Within PBE, tin disulfide in Fd3̄m is found to have a calculated minimum direct band gap of 1.250 eV. In the lab, SnS2 (CdI2 type (C6), P-3m1) shows a smallest direct gap of 2.88 eV (direct transition, optical absorption).

Within PBE, Pb₃GaPO₇ in P6₃mc is found to have a ΔE_f of -1.6 eV per atom.

Al₂PAs in R3m (-2.4% biaxial strain in the (0001) plane) was studied in HSE06@PBE, where its calculated minimum direct band gap equals 2.901 eV.

Within HSE06, CsRbGe₂Cl₆ in Pm (+1.6% uniaxial strain along [100]) is found to have a calculated bandgap energy of 4.7 eV.

Within PBE, B₄PAs₂Sb in Pmm2 is found to have a polycrystalline longitudinal elastic wave velocity v_l of 7.547 km s⁻¹, a speed of sound (shear waves, polycrystal) of 4.864 km s⁻¹ and an elastic Debye temperature θ_D of 654.2 K.

AgAlTe2 in R-3m (on the lattice of AuAlTe2) was studied in LDA, where its electronic density of states near the Fermi level (within about 0.2 eV) equals 0.348 states/eV per atom and its average Fermi velocity equals 5.535 10⁵ m/s.

ZrAl3-type Pd3Tl in I4/mmm was studied in PBE (remark: doubtful), where its electronic density of states near the Fermi level (within about 0.2 eV) equals 0.336 states/eV per atom.

L12 TaCo₃ (at 5 GPa) was studied in PBEsol, where its average Fermi velocity equals 2.793 10⁵ m/s and its enthalpy with the R3̄m phase taken as zero equals 4.81 meV atom⁻¹.

CoGe in F-43m was studied in PW91 (remark: doubtful: it includes the strain energy of another functional's geometry), where its total energy with respect to the C2/m structure equals 666.9 meV atom⁻¹.

MnMoPAs in P3m1 was studied in MACE-MPA-0 (machine-learned potential) (remark: not the ground state), where its isotropic shear modulus μ (Hill approximation) equals 100.4 GPa, its E_Hill equals 248.7 GPa, its elastic stiffness constant C11 equals 229.2 GPa, its elastic stiffness constant C12 equals 93.11 GPa, its elastic stiffness constant C13 equals 129.3 GPa and its elastic stiffness constant C33 equals 289.9 GPa.

Within WC, Li₂F in P3̄m1 (on the lattice of Ag2F) is found to have an electronic density of states near the Fermi level (within about 0.2 eV) of 0.146 states/eV per atom.

BaPbTi2O6 in P4/mmm was studied in WC, where its calculated bandgap energy equals 1.8 eV.

Within MACE-MPA-0 (machine-learned potential), WReO6 in P4/mmm is found to have a bulk elastic modulus of 210 GPa.

Zr₂Ta in P3m1 was studied in r²SCAN+rVV10, where its electronic density of states near the Fermi level (within about 0.4 eV) equals 1.276 states/eV per atom.

NiO in Fm-3m (+2% biaxial strain in the (001) plane) was studied in rigid-ion Morse (force field) (remark: not the ground state), where its volume per atom equals 9 A^3/atom. In the lab, unstrained NiO (Fm-3m) shows a volume of 9.12 Å³/atom (diffraction).

Within PBEsol, Hf2Ti5N7 in Immm (-3.6% biaxial strain in the (001) plane) is found to have a maximum distance from Hf to its first-shell neighbors of 2.247 angstrom and a relative change in the (001) interplanar spacing of 2.622 %.